DFT (PBEsol) gives NbWSi4(1 0 0) surface [C2/m, no. 12] (12.0 Å thick film) a work function φ of 4.29 eV.
DFT (PBEsol) gives zinc incorporated on the indium sublattice (ZnIn) in a sheet of InGaSe2 (1/8 substitution) (remark: doubtful: the moment doesn't fit the electron count, so bands are partly filled on this k-mesh) a net μ_spin per cell of 0.501 μB and a maximum spin magnetic moment on a single atom of 0.035 μB.
PW91 predicts that Nb3W(1 1 0) surface [Fm-3m, no. 225] (6.9 Å thick film) has a work function φ of 4.63 eV.
DFT (PBEsol) gives hexagonal tungstia(11-20) surface [P6/mmm, no. 191] (4.9 Å thick film) a surface energy per unit area of 2.01 J/m2.
PBE0 predicts that CsRbPb2Cl3IBr2 [Pmm2] (remark: doubtful: it includes the strain energy of another functional's geometry) has a mixing energy relative to Cs2Pb2Cl3IBr2 and Rb2Pb2Cl3IBr2 in the Pmm2 structure of 2.418 meV per atom.
HSE06@PBE predicts that Ag2ClBr(11-20) surface [R-3m, no. 166] (8.1 Å thick film) has an ionization energy of 6.84 eV.
DFT (PBE) gives CoNiAl2 [Pmma, no. 51] a near-Fermi-level density of states (DOS, window half-width ≈ 0.2 eV) of 0.548 states/eV per atom.
DFT (PBE) predicts that a neutral Ni-on-Si antisite in CoNi3Si8 [Fmmm] (24-atom cell, from the pure elements) has an E_f of 0.19 eV.
MACE-MPA-0 (machine-learned potential) gives sinoite (disilicon dinitride oxide) a Hill-averaged shear modulus GH of 93.40 GPa, a VRH-averaged elastic modulus E of 225.3 GPa, a Poisson's ratio (Hill) of 0.206, a longitudinal wave velocity of the polycrystalline aggregate of 9.620 km s⁻¹, a transverse acoustic velocity vT in polycrystalline form of 5.851 km s⁻¹ and a Debye temperature from elastic constants of 836.1 K. Experimentally, Si2N2O (Cmc21) has a shear modulus of 92 GPa (ceramic, hot-pressed), a Young's modulus of 216.5 GPa (polycrystal, 100% dense, ultrasonic pulse-echo overlap and resonance) and a Poisson's ratio of 0.2 (ceramic, hot-pressed).
DFT (PBEsol) predicts that carbon incorporated on the nitrogen sublattice (CN) (site 3 of 6) in GaSc2Al3N6 [Amm2, no. 38] (C doping level: 4.17%) has a cell length a of 4.301 angstrom, a b-axis lattice constant of 4.297 angstrom, a lattice parameter c of 12.51 angstrom, a doped-site bond distance d_avg, averaged over the 6 nearest neighbours of 2.118 angstrom and a relative change in volume per atom of 0.559 %.
HSE06 hybrid DFT gives Pb4CdSTe4(11-20) surface [R3m, no. 160] (6.6 Å thick film) a calculated direct band gap of 0.899 eV.
PW91 predicts that β-Sn-type indium monoantimonide(1 0 0) surface (11.6 Å thick film) has a work function φ of 4.44 eV. As measured, InSb (F-43m) has a work function of 4.77 eV (300 K, photoelectric emission).
DFT (PBE) predicts that TaNbN2 [Pm] has a cell volume per atom of 11.5 Å³ per atom.
DFT (PBEsol) predicts that a neutral vacancy on the titanium sublattice (VTi) in anatase (titanium(IV) oxide) (periodic cell with 30 atoms) has a net μ_spin per cell of 4 μB and a maximum spin magnetic moment on a single atom of 0.457 μB.
DFT-LDA gives Mo2P2O(0001) surface [R-3m, no. 166] (6.2 Å thick film) a surface energy per unit area of 1.27 J/m2.
SevenNet-0 (machine-learned potential) predicts that CoPt2Ni(1 1 0) surface [Pmmm, no. 47] (6.4 Å thick film) has a surface energy per unit area of 1.85 J/m2.
DFT-LDA predicts that CrAlB3(0 1 0) surface [Cm, no. 8] (5.9 Å thick film) (remark: doubtful: it includes the strain energy of another functional's geometry) has a surface energy per unit area of 2.82 J/m2.
DFT (PBEsol) gives MoCoNiSi3 [R3m, no. 160] a near-Fermi-level density of states (DOS, window half-width ≈ 0.2 eV) of 0.624 states/eV per atom.
WC predicts that L12 Fe3Ni(1 1 1) surface (8.0 Å thick film) has a magnetic moment of 2.10 Bohr magnetons per atom.
DFT (PBEsol) gives a neutral vacancy on the germanium sublattice (VGe) in Pt4GeSi [C2/m, no. 12] (periodic cell with 24 atoms) an average outward relaxation of the first-neighbor shell around the defect of -0.088 angstrom and a maximum host-atom displacement of 0.108 angstrom.
DFT-LDA predicts that the (10-10) surface of NiAs-type SnCu [P63/mmc] (3.5 Å film) has a mean nearest-neighbour (NN) spacing of 2.504 angstrom, a slab thickness between the outermost nuclei of 1.813 angstrom and a minimum nearest-neighbour distance of 2.463 angstrom.
RPBE gives NiAgCu4(0 1 0) surface [Cm, no. 8] (5.5 Å thick film) (remark: doubtful) a near-Fermi-level density of states (DOS, window half-width ≈ 0.2 eV) of 0.480 states/eV per atom.
DFT (PBE) predicts that a neutral O vacancy (4-fold site) in HfZr2TiO8 [I-4] (24-atom cell, from the pure elements) (remark: doubtful: it includes the strain energy of another functional's geometry) has an E_f of 5.33 eV.
DFT (PBEsol) predicts that Na2Cd3Se3S [R3m, no. 160] has a cell volume per atom of 26.8 Å³ per atom.
DFT (PBEsol) predicts that a neutral O vacancy (site 4 of 4) in SnHf2SiO8 [Imm2] (24-atom cell, from the pure elements) has an E_f of 4.16 eV.
r²SCAN+D3(BJ) gives Sr4SeS3 [Pm-3m, no. 221] an electron effective mass of 0.40 m_0.
DFT (PBE) gives Ta3NbC4(1 1 0) surface [P4/mmm, no. 123] (6.7 Å thick film) a mean nearest-neighbour (NN) spacing of 2.165 angstrom, a slab thickness between the outermost nuclei of 4.691 angstrom and a minimum nearest-neighbour distance of 2.092 angstrom.
PBE+D3(BJ) gives neutral antisite indium on the gallium sublattice (InGa) (site 1 of 3) in InGaAs2 [P1, no. 1] (24-atom supercell, elemental reference states) (remark: doubtful: it includes the strain energy of another functional's geometry) an E_f of 0.43 eV.
DFT (PBEsol) gives PdPtSi [P-62m, no. 189] a formation enthalpy of -0.75 eV/atom.
WC gives TaReSi4 [C2/m, no. 12] (remark: doubtful: it includes the strain energy of another functional's geometry) a formation enthalpy of -0.47 eV/atom.
DFT (PBEsol) predicts that hafnium incorporated on the zirconium sublattice (HfZr) (next to 2 Al, 3 Pb and 6 Zr) in Zr4AlPb [P-6m2, no. 187] (1/24 substitution) has a substitutional energy of 0.28 eV.
PET-OMat-S (machine-learned potential) predicts that Co2GeSi(1 0 0) surface [P21, no. 4] (4.5 Å thick film) has a surface energy per unit area of 1.41 J/m2.